Calculations on Sb substituting for Ta (site 1 of 2) in TaSiC2 [P3m1] (1 in 8) with DFT-PBE yield a lattice constant a of 3.215 Å, a lattice constant c of 11.11 Å, a mean distance from the doped site to its 4 nearest neighbours of 2.106 Å and a change in volume per atom of 0.432 %.

With DFT-PBEsol, we obtain for PbGeCSi [P3m1] a lattice constant a of 3.795 Å, a lattice constant c of 6.306 Å, a density of 6.754 g/cm³, a mean distance to the nearest neighbour of 2.122 Å and a shortest distance between two atoms of 1.893 Å.

With DFT-PBE, we obtain for a Sb_Se center in AgTlSe [Pnma] (1 in 8) a lattice constant a of 8.570 Å, a lattice constant b of 4.683 Å, a lattice constant c of 7.702 Å, a mean distance from the doped site to its 3 nearest neighbours of 2.780 Å and a change in volume per atom of 1.449 %.

With DFT-PBEsol, we obtain for a N_B center in Fe₂AlB₂ MAB phase (10% N) a lattice constant a of 2.853 Å, a lattice constant b of 10.95 Å, a lattice constant c of 2.899 Å, a mean distance from the doped site to its 2 nearest neighbours of 1.454 Å and a change in volume per atom of 1.808 %.

Calculations on RhCo2 [Immm] with DFT-PBEsol yield a lattice constant a of 2.581 Å, a lattice constant b of 3.539 Å, a lattice constant c of 7.704 Å, a density of 10.42 g/cm³, a mean distance to the nearest neighbour of 2.514 Å and a shortest distance between two atoms of 2.504 Å.

Calculations on a Te_Cl center in rock salt CsCl (1 in 16) with DFT-PBE yield a lattice constant a of 7.137 Å, a mean distance from the doped site to its 6 nearest neighbours of 3.742 Å and a change in volume per atom of 2.610 %.

Calculations on a Zr_Hf center in HfSSe [P3m1] (1 in 9) with PBE+D3(BJ) yield a lattice constant a of 3.659 Å, a lattice constant c of 5.922 Å, a mean distance from the doped site to its 6 nearest neighbours of 2.621 Å and a change in volume per atom of 0.115 %.

With DFT-PBEsol, we obtain for an O_N center in TaNbCN [R3m] (25% O) a lattice constant a of 3.133 Å, a lattice constant c of 15.43 Å, a mean distance from the doped site to its 6 nearest neighbours of 2.327 Å and a change in volume per atom of 0.884 %.

Calculations on a Ga_Al center in RuPtAl₂ [Fm3̄m] (25% Ga) with DFT-r2SCAN yield a lattice constant a of 6.023 Å, a mean distance from the doped site to its 8 nearest neighbours of 2.612 Å and a change in volume per atom of 0.819 %.

With DFT-PBEsol, we obtain for an Al_Zn center (site 2 of 3) in Zn₅Ga [P6̄m2] (5% Al) a lattice constant a of 2.709 Å, a lattice constant c of 14.02 Å, a mean distance from the doped site to its 12 nearest neighbours of 2.738 Å and a change in volume per atom of 0.980 %.

With DFT (LDA), we obtain for a Ge_Sb center in InAlAsSb [P3m1] (1 in 9) a lattice constant a of 4.224 Å, a lattice constant c of 7.098 Å, a mean distance from the doped site to its 4 nearest neighbours of 2.518 Å and a change in volume per atom of -1.514 %.

With DFT-PBEsol, we obtain for HfNiGeSi [Pmn2₁] a lattice constant a of 3.882 Å, a lattice constant b of 5.728 Å, a lattice constant c of 5.307 Å, a density of 9.509 g/cm³, a mean distance to the nearest neighbour of 2.438 Å and a shortest distance between two atoms of 2.330 Å.

With DFT-r2SCAN, we obtain for BaSnS₂ [P2₁/c] a lattice constant a of 6.142 Å, a lattice constant b of 12.30 Å, a lattice constant c of 6.302 Å, a density of 4.494 g/cm³, a mean distance to the nearest neighbour of 2.707 Å and a β of the conventional cell of 96.50 °. Measurements on it find a = 6.092, b = 12.162, c = 6.246 Å (monoclinic, P21/c setting, powder XRD, on the paper's own axes) and a density of 4.65 g/cm³ (monoclinic, calculated from X-ray cell).

Calculations on a N_C center in Y₂CH₂ [P3̄m1] (1 in 6) with DFT-r2SCAN yield a lattice constant a of 3.642 Å, a lattice constant c of 5.979 Å, a mean distance from the doped site to its 6 nearest neighbours of 2.497 Å and a change in volume per atom of -1.616 %.

With DFT-PBEsol, we obtain for CeMn2Ge2 [I4/mmm] a lattice constant a of 3.936 Å and a lattice constant c of 10.67 Å. In experiments on it, a = 4.135, c = 10.928 Å (ThCr2Si2 type, powder, X-ray diffraction).

With DFT-PBEsol, we obtain for a N_C center in Zr₂CS MAX phase [P6₃/mmc] (1 in 8) a lattice constant a of 3.385 Å, a lattice constant c of 12.08 Å, a mean distance from the doped site to its 6 nearest neighbours of 2.298 Å and a change in volume per atom of -0.418 %.

With DFT-r2SCAN, we obtain for I substituting for Se in Zn2SeTe [R3m] (1 in 7) a lattice constant a of 4.224 Å, a lattice constant c of 20.56 Å, a mean distance from the doped site to its 4 nearest neighbours of 2.881 Å and a change in volume per atom of 3.383 %.

Calculations on a Zn_Ga center in CuAu-ordered CuGaSe₂ (1 in 8) with DFT-PBEsol yield a lattice constant a of 3.915 Å, a lattice constant c of 5.582 Å, a mean distance from the doped site to its 4 nearest neighbours of 2.440 Å and a change in volume per atom of -0.431 %.

Calculations on O substituting for N (4-fold site) in CdSiN2 [R3m] (1 in 14) with DFT-PBE yield a lattice constant a of 3.158 Å, a lattice constant c of 17.50 Å, a mean distance from the doped site to its nearest neighbour of 1.599 Å and a change in volume per atom of 0.418 %.

With rev-vdW-DF2, we obtain for a Pb_Sb center (site 2 of 2) in hexagonal GeSb₄Te₇ [P3̄m1] (1 in 12) a lattice constant a of 4.295 Å, a mean distance from the doped site to its 6 nearest neighbours of 3.209 Å and a change in volume per atom of 0.109 %.

Calculations on NaLaO₂ [R3̄m] with DFT-r2SCAN yield a lattice constant a of 3.662 Å, a lattice constant c of 16.55 Å, a density of 5.025 g/cm³, a mean distance to the nearest neighbour of 2.484 Å and a shortest distance between two atoms of 2.439 Å.

With DFT-r2SCAN, we obtain for Cd3Hg3Se2Te4 [P1] a lattice constant a of 4.550 Å, a lattice constant b of 7.871 Å and a lattice constant c of 12.00 Å.

With DFT-PBE, we obtain for Cd2Zn2S3Te [P3m1] a lattice constant a of 4.119 Å and a lattice constant c of 13.78 Å.

Calculations on N substituting for O (next to 2 Ru and 1 W) in WRuO4 [Cmmm] (under -2% of biaxial strain in the (010) plane ({110} on the underlying tetragonal axes), 1 in 16) with DFT-PBE yield a lattice constant a of 6.681 Å, a lattice constant b of 6.961 Å, a lattice constant c of 2.774 Å, a mean distance from the doped site to its 3 nearest neighbours of 1.909 Å and a change in volume per atom of 0.001 %.

Calculations on GaAl₃As₄ [Cm] with DFT (LDA) yield a lattice constant a of 14.78 Å, a lattice constant b of 3.977 Å, a lattice constant c of 6.883 Å, a density of 4.175 g/cm³, a mean distance to the nearest neighbour of 2.437 Å and a β of the conventional cell of 117.7 °.

With DFT-PBEsol, we obtain for RhWO₂S₂ [Cmmm] a lattice constant a of 6.681 Å, a lattice constant b of 7.969 Å, a lattice constant c of 3.166 Å, a density of 7.543 g/cm³, a mean distance to the nearest neighbour of 2.125 Å and a shortest distance between two atoms of 2.021 Å.

Calculations on rock salt LiH with DFT-PBEsol yield a lattice constant a of 4.003 Å, a density of 0.823 g/cm³, a mean distance to the nearest neighbour of 2.002 Å and a mean distance from Li to its 6 nearest neighbours of 2.002 Å. In experiments on LiH (Fm-3m), a = 4.1 Å and the density is 0.78 g/cm³ (288 to 293 K).

Calculations on a Mg_Zn center (next to 3 S and 1 Se) in Zn₂SSe [R3m] (1 in 14) with DFT-r2SCAN yield a lattice constant a of 3.923 Å, a lattice constant c of 19.22 Å, a mean distance from the doped site to its 4 nearest neighbours of 2.483 Å and a change in volume per atom of 1.082 %.

Calculations on a Bi_Te center in NiAs-type MgTe [P6₃/mmc] (1 in 24) with DFT-r2SCAN yield a lattice constant a of 4.206 Å, a lattice constant c of 6.898 Å, a mean distance from the doped site to its 6 nearest neighbours of 2.995 Å and a change in volume per atom of 0.374 %.

Calculations on a B_Si center in alpha-cristobalite SiO₂ (1 in 8) with DFT-PBEsol yield a lattice constant a of 4.956 Å, a lattice constant c of 6.826 Å, a mean distance from the doped site to its 4 nearest neighbours of 1.455 Å and a change in volume per atom of -6.310 %.

Calculations on InGaAl₂O₆ [Cm] with DFT-PBEsol yield a lattice constant a of 12.32 Å, a lattice constant b of 3.067 Å and a lattice constant c of 5.889 Å.

Calculations on MoReSe₄ [Pmma] with PBE+D3(BJ) yield a lattice constant a of 12.77 Å, a lattice constant b of 3.218 Å, a lattice constant c of 5.665 Å, a density of 8.532 g/cm³, a mean distance to the nearest neighbour of 2.513 Å and a mean spacing of the layers of 6.385 Å.